First-principles data

β-dialuminium titanium pentaoxide (space group Cmcm, #63)
functional: HSE06 hybrid DFT
a: 3.586 Å
b lattice parameter: 9.334 Å
lattice constant c: 9.655 Å
experiment: a = 3.6 Å (pseudobrookite, Cmcm setting, single-crystal X-ray diffraction, on the paper's own axes)

Ti$_{2}$Rh intermetallic (space group I4/mmm, #139)
functional: r2SCAN meta-GGA
a: 3.050 Å
lattice constant c: 9.807 Å
experiment: a = 3.078, c = 9.882 Å (MoSi2 type)

Ti$_{3}$Zn$_{2}$Ga intermetallic (space group P4/mmm, #123)
functional: r2SCAN meta-GGA
a: 2.814 Å
lattice constant c: 11.56 Å
volumetric mass density: 6.242 g/cc
mean distance to the closest neighbouring atom: 2.766 Å
minimum nearest-neighbour distance: 2.762 Å

Ca$_{2}$RhPt$_{3}$Si$_{4}$ (calcium rhodium platinum silicide) (space group C222, #21), As on the Si site (site 3 of 3), sublattice concentration 1/12
functional: r2SCAN meta-GGA
a: 5.805 Å
b lattice parameter: 5.811 Å
lattice constant c: 10.18 Å
mean distance between the dopant and its 5 nearest neighbours: 2.550 Å
atomic volume change ΔΩ/Ω$_{0}$: 0.726 %

RbYO$_{2}$ (rubidium yttrium oxide) (space group R$\bar{3}$m, #166), Ca on the Y site, sublattice concentration 1/7
functional: DFT (PBEsol)
a: 3.474 Å
lattice constant c: 19.29 Å
mean distance between the dopant and its 6 nearest neighbours: 2.393 Å
atomic volume change ΔΩ/Ω$_{0}$: 0.441 %

SrCaPb (space group Pnma), Na substituting for Ca, 25% Na
functional: r2SCAN meta-GGA
a: 8.527 Å
b lattice parameter: 5.055 Å
lattice constant c: 9.879 Å
mean distance between the dopant and its 4 nearest neighbours: 3.272 Å
atomic volume change ΔΩ/Ω$_{0}$: -0.666 %

Co$_{3}$Pd$_{2}$ intermetallic (space group P$\bar{6}$m2, #187)
functional: DFT (PBEsol)
a: 2.612 Å
lattice constant c: 20.80 Å

GaAl$_{5}$P$_{6}$ (gallium aluminum phosphide) (space group P$\bar{4}$m2, #115), Zn on the Al site (site 3 of 3), sublattice concentration 1/20
functional: r2SCAN meta-GGA
a: 3.861 Å
lattice constant c: 16.50 Å
mean distance between the dopant and its 4 nearest neighbours: 2.373 Å
atomic volume change ΔΩ/Ω$_{0}$: -0.122 %